Computed values

HfPt4S2Se8, two-dimensional (2D) nanosheet by r2SCAN → calculated widest DOS gap near the Fermi level E_F 1.020 eV, calculated energy gap between occupied and unoccupied states 1.020 eV
thortveitite-type In2Ge2O7 (space group C2/m, monoclinic), carbon on the oxygen site (CO) (site 2 of 3), 14.3% C by B3PW91 → calculated widest DOS gap near the Fermi level E_F 2.547 eV, calculated energy gap between occupied and unoccupied states 2.547 eV; vs experiment: undoped In2Ge2O7 (C2/m): band gap = 4.43 eV
pyrochlore-type In2Si2O7 by B3PW91 → calculated widest DOS gap near the Fermi level E_F 3.978 eV, calculated energy gap between occupied and unoccupied states 3.978 eV
ilmenite-type ZnGeO3 (space group R-3), Rh substituting for Ge, 1 in 8 by HSE06 → calculated widest DOS gap near the Fermi level E_F 2.024 eV, calculated energy gap between occupied and unoccupied states 1.757 eV, net magnetic moment of the simulation cell (spin only) 1 μ_B, largest local spin magnetic moment μ_spin 0.720 μ_B
ordered Cd0.5Hg0.5Te (space group P3121, trigonal), neutral vacant tellurium site (VTe), 36-atom cell by DD-PBE0 → calculated widest DOS gap near the Fermi level E_F 1.291 eV, calculated energy gap between occupied and unoccupied states 1.291 eV
LaLuCu2O2Se2 (space group P4mm, tetragonal), neutral copper antisite on the lutetium site (CuLu), 32-atom cell by TM (remark: doubtful: the moment doesn't fit the electron count, so bands are partly filled on this k-mesh) → calculated widest DOS gap near the Fermi level E_F 1.145 eV, calculated energy gap between occupied and unoccupied states 0.000 eV
Rb2PdSSe (space group Cmc21, orthorhombic), neutral hydrogen interstitial (H_i), 30-atom cell by HSE06 (remark: doubtful: a hybrid seldom loses a moment, so this one has probably kept a false state from its start) → calculated widest DOS gap near the Fermi level E_F 1.624 eV, calculated energy gap between occupied and unoccupied states 0.000 eV, net magnetic moment of the simulation cell (spin only) 0.000 μ_B, largest local spin magnetic moment μ_spin 0.000 μ_B
2H-SnS2, boron on the tin site (BSn), 1 in 9 by HSE06+D3(BJ) → calculated widest DOS gap near the Fermi level E_F 1.279 eV, calculated energy gap between occupied and unoccupied states 0.370 eV, net magnetic moment of the simulation cell (spin only) 1 μ_B, largest local spin magnetic moment μ_spin 0.237 μ_B; vs experiment: SnS2 (P-3m1): band gap = 2.1 eV (n-type)
Ga4Al2PAs5 (space group R3, rhombohedral), germanium on the phosphorus site (GeP), 1 in 4 by vdW-DF3-opt1 → calculated widest DOS gap near the Fermi level E_F 0.640 eV, calculated energy gap between occupied and unoccupied states 0.000 eV
Mg4PbSe5 (space group Imm2, orthorhombic), tellurium on the selenium site (TeSe) (next to 4 Mg), 10% Te by DD-PBE0 → calculated widest DOS gap near the Fermi level E_F 2.617 eV, calculated energy gap between occupied and unoccupied states 2.617 eV
diamond (C), substitutional beryllium atom (BeC), 1 in 54 by HSE06 → calculated widest DOS gap near the Fermi level E_F 3.598 eV, calculated energy gap between occupied and unoccupied states 0.000 eV, largest local spin magnetic moment μ_spin 0.315 μ_B; vs experiment: undoped C (diamond, Fd-3m): band gap = 5.5 eV
InPS3Se (space group P1), Tl substituting for In, 16.7% Tl by HSE06 → calculated widest DOS gap near the Fermi level E_F 2.549 eV, calculated energy gap between occupied and unoccupied states 2.549 eV
Li2TiF6 (space group P-31m, trigonal), oxygen on the fluorine site (OF), 16.7% O by PBEsol → calculated widest DOS gap near the Fermi level E_F 2.695 eV, calculated energy gap between occupied and unoccupied states 0.540 eV
Cs4AgI3 (space group Cmmm, orthorhombic), tellurium on the iodine site (TeI) (site 2 of 2), 1 in 12 by HSE06 → calculated widest DOS gap near the Fermi level E_F 2.373 eV, calculated energy gap between occupied and unoccupied states 0.134 eV, net magnetic moment of the simulation cell (spin only) 1 μ_B, largest local spin magnetic moment μ_spin 0.645 μ_B
FrK2CrO4 (space group I-42m, tetragonal), neutral vacant chromium site (VCr), 32-atom cell by LC-ωPBE (remark: doubtful) → calculated widest DOS gap near the Fermi level E_F 4.643 eV, calculated energy gap between occupied and unoccupied states 4.643 eV
CuSiO3 (space group Pmma) by DD-r2SCANH (remark: not the ground state; doubtful) → calculated widest DOS gap near the Fermi level E_F 5.450 eV; vs experiment: CuSiO3 (dehydrated dioptase, R-3): band gap = 3.52 eV (powder, 300 K, UV-VIS reflectance)
MgAgCl3 (space group P-31m, trigonal) by r2SCAN → calculated widest DOS gap near the Fermi level E_F 3.678 eV, calculated energy gap between occupied and unoccupied states 3.678 eV
ordered Sn0.0625Si0.4375Ge0.5 (space group P-4m2, tetragonal) by HSEsol+SOC → calculated widest DOS gap near the Fermi level E_F 0.651 eV, calculated energy gap between occupied and unoccupied states 0.651 eV
Ag3PS4 (space group Pmn21), Ta substituting for Ag (site 1 of 2), 1 in 12 by HSE06 → calculated widest DOS gap near the Fermi level E_F 1.235 eV, calculated energy gap between occupied and unoccupied states 1.235 eV; vs experiment: undoped Ag3PS4 (Pmn21): band gap = 2.43 eV (powder, diffuse reflectance)
MoTe2, chromium on the molybdenum site (CrMo) in a sheet, 1 in 12 by HSE12+SOC → calculated widest DOS gap near the Fermi level E_F 1.430 eV, calculated energy gap between occupied and unoccupied states 1.430 eV
Cd3O2S (space group Cc, monoclinic), zinc on the cadmium site (ZnCd) (next to 3 O), 1 in 18 by GW (G₀W₀@r2SCAN) (remark: doubtful: the k-mesh, or the interpolation on it, may be too coarse) → calculated widest DOS gap near the Fermi level E_F 0.378 eV, calculated energy gap between occupied and unoccupied states 0.378 eV
Re2SSe3 (space group P-1), Sb substituting for Se (site 2 of 3), 1 in 18 by HSE06+D3(BJ) → calculated widest DOS gap near the Fermi level E_F 0.799 eV, calculated energy gap between occupied and unoccupied states 0.000 eV
In3Ga5As8 (space group P1), neutral As vacancy (site 8 of 8), 32-atom cell by HSE06 → calculated widest DOS gap near the Fermi level E_F 0.664 eV, calculated energy gap between occupied and unoccupied states 0.000 eV
GeSb2Se2Te2 (space group Cm) by r2SCAN → calculated widest DOS gap near the Fermi level E_F 0.247 eV, calculated energy gap between occupied and unoccupied states 0.247 eV
InGa4P3As2 (space group I-4m2, tetragonal), oxygen on the arsenic site (OAs), 1 in 6 by r2SCAN+rVV10 → calculated widest DOS gap near the Fermi level E_F 0.921 eV, calculated energy gap between occupied and unoccupied states 0.000 eV
ordered GaAs0.5Sb0.5 (space group P1, triclinic), indium on the gallium site (InGa) (site 8 of 8), 1 in 16 by HSE06 → calculated widest DOS gap near the Fermi level E_F 0.625 eV, calculated energy gap between occupied and unoccupied states 0.625 eV; vs experiment: undoped GaAs0.5Sb0.5 (alloy, F-43m): band gap = 0.81 eV
Cs2Na3LiAs2 (space group Pm, monoclinic), neutral vacant cesium site (VCs) (site 2 of 2), 32-atom cell by EV93 → calculated widest DOS gap near the Fermi level E_F 0.813 eV, calculated energy gap between occupied and unoccupied states 0.000 eV
delafossite AgAlO2 (space group R-3m, rhombohedral) by LDA → calculated widest DOS gap near the Fermi level E_F 1.478 eV, calculated energy gap between occupied and unoccupied states 1.478 eV; vs experiment: band gap = 3.2 eV (3-layer polytype, powder, diffuse reflectance)
Rb2KCu3As2 (space group R-3m) by HSE06 → calculated widest DOS gap near the Fermi level E_F 2.106 eV, calculated energy gap between occupied and unoccupied states 2.106 eV
ordered Zr0.75Ti0.25O2 (space group P-43m, cubic) by M08-SO → calculated widest DOS gap near the Fermi level E_F 8.542 eV, calculated energy gap between occupied and unoccupied states 8.542 eV
NaLi2MoF6 (space group R-3, rhombohedral), chlorine on the fluorine site (ClF), 1 in 24 by HSE06 → calculated widest DOS gap near the Fermi level E_F 4.348 eV, calculated energy gap between occupied and unoccupied states 4.348 eV, net magnetic moment of the simulation cell (spin only) 12 μ_B, largest local spin magnetic moment μ_spin 1.998 μ_B
LiO (space group P42/mnm, tetragonal), neutral hydrogen interstitial (H_i), 32-atom cell by PBEsol → calculated widest DOS gap near the Fermi level E_F 3.258 eV, calculated energy gap between occupied and unoccupied states 0.000 eV; vs experiment: undoped LiO (P63/mmc): optical gap = 3.0 eV (powder, 295 K, UV/Vis diffuse reflectance)